Simulation summary

PBEsol predicts that Suzuki-type MnNa6Cl8 (remark: doubtful) has an electron band mass of 6.79 m_0.
PBE predicts that CdHgTe2 in R3m has a crystallographic density Dx of 6.460 g/cm^3, an average nearest-neighbor distance ⟨dNN⟩ of 2.871 Å, a lattice parameter a of 4.695 Å, a cell parameter along the c axis of 22.95 Å and a ⟨dNN⟩ (Te site, 4-fold coordination) of 2.873 Å.
r2SCAN gives Zn2CdS3 in Cmc21 a volume per atom of 21.3 Å³ per atom.
PBE+D3(BJ) predicts that TaPtS4 in P2/m (on the lattice of VPtS4) has an average nearest-neighbor distance ⟨dNN⟩ of 2.412 Å and a ⟨dNN⟩ (Ta site, 6-fold coordination) of 2.443 Å.
PBE predicts that ilmenite-type ZnSnO3 in R-3 has a volume per atom of 12.1 Å³ per atom.
In the lab, PbTe (Fm-3m) shows a smallest direct gap of 0.32 eV (rocksalt, 300 K). r2SCAN gives rock-salt PbTe a calculated smallest valence-to-conduction band gap at the same k-point of 1.091 eV.
MACE-MPA-0 (machine-learned potential) predicts that LuLaO3 in P3m1, #156 (-1.6% equibiaxial strain in (0001)) has a lowest Γ-point phonon frequency excluding acoustic modes (imaginary reported as negative) of 82.73 1/cm.
Measurements on BaPbO3 (C2/m) find a volume of 15.47 Å³/atom (diffraction). LDA predicts that cubic BaPbO3 in Pm-3m has a volume per atom of 15.4 Å³ per atom.
GFN1-xTB (tight binding) gives GeSi5N8 in I-4, #82 a volume per atom of 10.7 Å³ per atom.
LDA gives TiMoCSn in Pmm2, #25 (at a pressure of 6 GPa) a volume per atom of 16.0 Å³ per atom.
In experiments on VN (Fm-3m), the formation enthalpy is -218 kJ/mol (face centred cubic). PBEsol predicts that rock-salt VN in Fm-3m has a formation energy from the elements of -1.22 eV per atom.
PBE predicts that SnMgO3 in R-3, #148 (with the lattice vectors of MgTiO3) has an average nearest-neighbor distance ⟨dNN⟩ of 1.989 Å and a ⟨dNN⟩ (Sn site, 3-fold coordination) of 1.999 Å.
LDA gives InSc3Y2N6 in C2/m, #12 a hole conductivity effective mass (directional harmonic mean) of 0.505 m_0.
In experiments on In3AlP4 (alloy, P63mc), the band gap is 2.05 eV (nanostructure, 300 K, cathodoluminescence). HSE06@PBE predicts that In3AlP4 in Cm, #8 has a calculated VBM–CBM gap of 1.87 eV.
r2SCAN predicts that Ti2MoNbSi4 in Pmm2, #25 has a density of states N(E) averaged over approximately EF ± 0.2 eV of 0.421 states/eV per atom.
As measured, W2Zr (Fd-3m) has a volume of 18.40 Å³/atom (diffraction). PBE gives MgCu2-type W2Zr a volume per atom of 18.7 Å³ per atom.
AM05 predicts that HAuO2 in Pmn21 has a calculated smallest valence-to-conduction band gap at the same k-point of 1.708 eV.
r2SCAN predicts that Zn3SSeTe in P3m1 (remark: without LO-TO splitting) has a highest optical phonon frequency at Γ of 326 1/cm.
Experimentally, PtTi (Pm-3m) at ambient pressure has a volume of 16.26 Å³/atom (diffraction). PBEsol gives beta-PtTi (at a pressure of 9 GPa) a volume per atom of 14.9 Å³ per atom.
WC predicts that FeCdOS in R3m, #160 has a magnetization M of 0.92 μB/atom.
PBE predicts that Ga6As2PSb3 in P31m, #157 (with the lattice vectors of Al6As2PSb3) (remark: without LO-TO splitting) has a highest optical phonon frequency at Γ of 325 1/cm.
As measured, BaSrTi2O6 (alloy, Pm-3m) has a smallest direct gap of 3.96 eV (film, optical transmittance). HSEsol predicts that BaSrTi2O6 in P4/mmm has a calculated smallest valence-to-conduction band gap at the same k-point of 3.299 eV.
Measurements on In2PdLa (Cmcm) find a volume of 23.24 Å³/atom (diffraction). PBEsol predicts that In2PdLa in Cmmm, #65 has a volume per atom of 24.1 Å³ per atom.
MACE-MPA-0 (machine-learned potential) gives Mn2LiNaS4 in Pm, #6 ((001) biaxial strain, ε∥ = -4.5%, ε⊥ = 0) a ΔE vs. the undeformed cell of 19.89 meV per atom and an average of the two in-plane principal stresses (tension taken as positive) of -2.555 GPa.
PBEsol predicts that NbVN2 in P-6m2, #187 (+1% equibiaxial strain in (11-20)) has a N(EF) of 0.304 states/eV per atom and a ⟨vF⟩ of 3.131 10⁵ m/s.
PBE gives ZrSi2O6 in C222 a volume per atom of 17.4 Å³ per atom.
PBE predicts that Sc2YLaO6 in R32, #155 (at a pressure of 8 GPa) has a hole conductivity effective mass (directional harmonic mean) of 0.810 m_0.
LDA gives L12 GaNi3 a density of states N(E) averaged over approximately EF ± 0.2 eV of 1.018 states/eV per atom, a ⟨vF⟩ of 2.259 10⁵ m/s, a spin polarization ratio near the Fermi energy of -26.71 % and a maximum atom-resolved spin moment of 0.216 μ_B.
rev-vdW-DF2 predicts that HSe in P4_12_12, #92 has a calculated smallest valence-to-conduction band gap at the same k-point of 2.396 eV.
When Sc3BIn (Pm-3m) is measured, a = 4.56 Å (diffraction). PBE predicts that antiperovskite Sc3BIn in Pm-3m, #221 has a crystallographic density Dx of 4.197 g/cm^3, an average nearest-neighbor distance ⟨dNN⟩ of 2.538 Å, a lattice parameter a of 4.688 Å and a ⟨dNN⟩ (In site, 12-fold coordination) of 3.315 Å.
rSCAN predicts that a sheet of CaHgCl4 has an IP of 8.11 eV.
PBE+D4 gives ZnHg3 in Fm-3m, #225 a formation energy from the elements of 0.11 eV per atom.